Computed values

Formula; Space group; Case; Theory; Remark; B_0 [GPa]; experimental value
ZrTiCu; P4/mmm; -; SevenNet-l3i5 (machine-learned potential); -; 118; -
Pb₄CdS₅; I4; -; PBEsol; -; 57; -
ZrVBr₆; P-31m; -; PET-OMat-S+D3(BJ) (machine-learned potential); -; 12; -
Cd₂TiO₄; C2/m; -; PBEsol; -; 126; -
Li₂Sr₂PSb; P-6m2; -; PET-OMat-S (machine-learned potential); -; 37; -
B4PBiSb2; R3m; -; N12; -; 107; -
SnGe4SSe4; R3m; -; SevenNet-l3i5 (machine-learned potential); -; 33; -
NiCuAl2; Fm-3m; -; HSE06; -; 148; -
TiMoCu; P4/nmm; -; PBEsol; -; 188; -
Ba₃ZnO; Pm-3m; -; PBEsol; -; 33; -
W4TiN5; P-6m2; -; MACE-MPA-0 (machine-learned potential); -; 421; -
SrLuAuSTe2; Cmcm; -; PET-OMAD-S+D3(BJ) (machine-learned potential); -; 55; -
MgZn3S2SeTe; Pm; -; PET-OMat-S (machine-learned potential); -; 53; -
Mg₄SnSiO₈; F-43m; -; PET-OMAD-S (machine-learned potential); -; 158; -
HfTi3Cu2; P4mm; -; PET-OMat-S (machine-learned potential); -; 117; -
marcasite FeS2; Pnnm; at 4 GPa; PBEsol; -; 192; FeS2 (Pnnm): bulk modulus = 146.5 GPa (powder, high-pressure X-ray diffraction)
Cu₂ThBr₆; P-31m; -; HSE06+D3(BJ); doubtful: the cell is unstable against strain in DFT; 24; -
CaReF₆; R-3; -; PBEsol; -; 7; -
Ag3Co; I4/mmm; -; HSE06; not the ground state; 94; -
W2Si3C5; P3m1; -; MACE-MPA-0 (machine-learned potential); -; 188; -
BiInO3; R3c; -; r2SCAN; -; 96; -
In₂SeS; Pmn2₁; -; PET-MAD-S 1.6 (machine-learned potential); -; 30; -
CuAg₃; P-6m2; -; LDA; -; 149; -
W₂Ta₃; C2/m; -; PBEsol; -; 250; Ta0.6W0.4 (alloy, Im-3m): bulk modulus = 237.9 GPa (298 K, ultrasonic pulse superposition)
Cu₃VSe₃Te; R3m; -; PET-OMAD-S (machine-learned potential); -; 38; -
LaZrCo₂Ga₂; P-3m1; -; PBEsol; -; 103; -
SrSnWO₆; P312; -; vdW-DF2; -; 85; -
HfTi₂InB; P4/mmm; -; PBEsol; -; 134; -
LaYZn₂In₂; P-3m1; -; r2SCAN; -; 65; -
Fe₆Co₄NiPd; C2/m; -; PBEsol; -; 209; -
FrKTiCl6; F-43m; -; PET-MAD-S 1.6 (machine-learned potential); -; 17; -
RbPN₂; Fd-3m; -; PET-OMat-S (machine-learned potential); -; 152; -